Crystal & Space group & Case & Method & Theoretical bandgap energy [eV] & measured \\
\hline
α-quartz SiO2 & - & +1.5% biaxial strain in the (0001) plane & HSE06@PBE & 7.6 & unstrained SiO2 (quartz, P3121): band gap = 9.0 eV (approximate) \\
Al3P2As & P3m1 & -0.75% uniaxial strain along [0001] & GW (G₀W₀@PBE) & 2.0 & - \\
GeS & Pnma & on the lattice of GeSe & DFT (LDA) & 1.3 & unstrained GeS (Pnma): band gap = 1.59 eV (single crystal, room-temperature absorption) \\
Pb3STe2 & No. 63 & - & PBEsol0 & 1.3 & - \\